Calculated properties

Q: What does hybrid DFT (HSE06) give for PbSnZnTe3 (I4mm) (remark: doubtful: it includes the strain energy of another functional's geometry)?
A: The formation energy per atom is -0.29 eV per atom.

Q: What does MACE-MPA-0 (machine-learned potential) give for Mg2ZnGe2O7 (P-421m)?
A: The formation energy per atom is -1.97 eV per atom.

Q: What does MACE-MPA-0 (machine-learned potential) give for Sr2ZnBN3 (P4/mmm)?
A: The formation energy per atom is -0.60 eV per atom.

Q: What does PBEsol+D3(BJ) give for C3H9ClSi (P21/m) (remark: doubtful: it includes the strain energy of another functional's geometry)?
A: The formation energy per atom is -0.34 eV per atom.

Task: estimate the hybrid DFT (HSE06) result for Re3Fe7Ni2Pd2 (P4mm) (remark: doubtful: it includes the strain energy of another functional's geometry).
Answer: formation energy per atom 0.08 eV per atom

Q: What does SevenNet-l3i5+D3(BJ) (machine-learned potential) give for CaCdAs (C2/m)?
A: The formation energy per atom is -0.73 eV per atom.

Task: estimate the PET-OMat-S (machine-learned potential) result for CuCr2S4 (copper thiochromite) (Fd-3m) (initial structure: Fd-3m).
Answer: formation energy per atom -0.64 eV per atom

Task: estimate the PET-OMAD-S (machine-learned potential) result for Na2ScH5 (P4/mmm).
Answer: formation energy per atom -0.11 eV per atom

Q: What does r²SCAN+rVV10 give for ZnAg2C2O6 (P-3)?
A: The formation energy per atom is -1.13 eV per atom.

Q: What does DFT-PBEsol give for M'-type yttrium tantalate?
A: The formation energy per atom is -3.37 eV per atom.
Measurements on YTaO4 (P2/c) find a formation enthalpy of -2067 kJ/mol (M' monoclinic, powder, 298 K, oxide melt solution calorimetry with literature oxide enthalpies).

Task: estimate the revTPSS result for PdNiGe2 (P4mm) (remark: doubtful: it includes the strain energy of another functional's geometry).
Answer: formation energy per atom -0.36 eV per atom

Q: What does MACE-MPA-0 (machine-learned potential) give for AuMnS2 (C2/c)?
A: The formation energy per atom is -0.38 eV per atom.

Task: estimate the MACE-MPA-0 (machine-learned potential) result for Al7AsSb6 (I-4m2).
Answer: formation energy per atom -0.20 eV per atom

Q: What does DFT (LDA) give for MnFeRhGe (F-43m) (remark: doubtful: it includes the strain energy of another functional's geometry)?
A: The formation energy per atom is -0.19 eV per atom.

Q: What does MACE-MPA-0 (machine-learned potential) give for NbCu2 (I4/mmm)?
A: The formation energy per atom is 0.03 eV per atom.

Q: What does optB88-vdW give for UPd4Sn (F-43m)?
A: The formation energy per atom is -0.39 eV per atom.